| Compound | Space group | Case | experimental value | Method | Remark | Result |
|---|---|---|---|---|---|---|
| GaP2N3 | Cmcm, #63 | - | - | LDA | - | average DOS within approximately ±0.4 eV of the Fermi level 0.277 states/eV per atom |
| Hf4AuAgAl6 | C2/m, #12 | - | - | PBEsol | - | a 9.001 Å; b-axis length 5.287 Å; lattice constant c 9.155 Å; density ρ 9.570 g/cm³; mean nearest-neighbour distance 2.761 Å; conventional-cell β 109.9 ° |
| Si2N2O | Cmc21, #36 | - | - | r²SCAN | without LO-TO splitting | maximum zone-center phonon frequency (no LO-TO splitting) 1082 cm-1 |
| Hf2Zr3O10 | I4/mmm, #139 | biaxially strained by +3.6% in the (001) plane | - | PBEsol | - | strain perpendicular to the (001) plane -1.211 % |
| MgCdZn2O4 | Cm, #8 | - | - | PBEsol | - | a 12.14 Å; b-axis length 3.326 Å; lattice constant c 5.785 Å; density ρ 5.343 g/cm³; mean nearest-neighbour distance 1.994 Å; conventional-cell β 118.1 ° |
| ZrTiO4 | C2/m | +0.75% biaxial strain in the (010) plane | unstrained ZrTiO4 (alloy, Pbcn): highest zone-centre phonon = 799 cm⁻¹ (Raman spectroscopy) | PBEsol | without LO-TO splitting | maximum zone-center phonon frequency (no LO-TO splitting) 826 cm-1 |
| SiC7 | P-43m, #215 | biaxially strained by +2% in the (001) plane | - | PBE | - | elastic strain energy 13.04 meV per atom; mean in-plane normal stress in the tension-positive convention 14.84 GPa |
| Rh2NiCu2Al5 | C2/m, #12 | -1.6% [010] uniaxial strain | - | PBEsol | - | a 11.59 Å; b-axis length 3.943 Å; lattice constant c 7.013 Å; density ρ 6.421 g/cm³; mean nearest-neighbour distance 2.447 Å; minimum distance from Rh to its nearest neighbors 2.495 Å |
| Pd3P2S8 | P-3m1, #164 | biaxially strained by -1.5% in the (0001) plane | - | LDA | - | harmonic average of the effective mass of holes over crystal directions 1.106 m_e |
| Sc2In3AlN6 | Fmmm, #69 | Fmmm chemical order, 67% hetero-pairs | - | PET-MAD-S 1.6 (machine-learned potential) | - | polycrystalline shear wave velocity 4.434 km s⁻¹; Debye temperature from elastic constants 648.4 K |
| Cd6RuPtC2 | P4/mmm, #123 | - | - | PBEsol | - | volume 17 A^3/atom |
| TiSiC2 | P3m1, #156 | (0001)-plane biaxial strain: +3.6%, cell clamped out of plane | - | PBE | - | elastic strain energy 38.15 meV per atom; mean in-plane normal stress in the tension-positive convention 13.36 GPa |
| HfSn3O8 | P-4m2, #115 | - | - | HSE06@PBE | - | calculated E_g 2.8 eV |
| CoCu | R-3m, #166 | - | - | PET-OMat-S (machine-learned potential) | - | bulk modulus 169 GPa |
| cubic perovskite KTaO3 | - | biaxially strained by -1% in the (001) plane | unstrained KTaO3 (perovskite, Pm-3m): electron mass = 0.8 m_e (density-of-states, Seebeck coefficient) | r²SCAN | - | effective mass of electrons 0.41 m_e |
| Ca3LaPb8 | P-4m2, #115 | - | - | PBE | - | average DOS within approximately ±0.4 eV of the Fermi level 0.644 states/eV per atom |